When cubic BaZrO3 (Pm-3m, No. 221) is calculated with GGA-PBEsol, the bulk modulus B is 163 GPa. We ran MACE-MPA-0 (machine-learned potential) on ZrTi5O6 (P-6) and found that its bulk modulus B is 179 GPa. When the Pt-Ni-Cu compound Pt2Ni3Cu (P2/m, No. 10) is calculated with PET-OMat-S (machine-learned potential), the bulk modulus B is 199 GPa. We ran r²SCAN on Al4PAs2Sb (P-42m) and found that its bulk modulus B is 73 GPa. Experimentally, W (Im-3m) has a bulk modulus of 311 GPa (bcc, single crystal, 300 K, adiabatic). When W (Im-3m) is calculated with MACE-MPA-0 (machine-learned potential), the bulk modulus B is 368 GPa. We ran PET-OMat-S (machine-learned potential) on MgCd5Te5Se (Cm, No. 8) and found that its bulk modulus B is 36 GPa. In experiments on CoFe (Pm-3m), the bulk modulus is 188 GPa (300 K). We ran GGA-PBE on CsCl-type CoFe and found that its bulk modulus B is 194 GPa. When tin zinc selenide (SnZnSe2) (R3m, No. 160) is calculated with PET-OMat-S+D3(BJ) (machine-learned potential), the bulk modulus B is 28 GPa.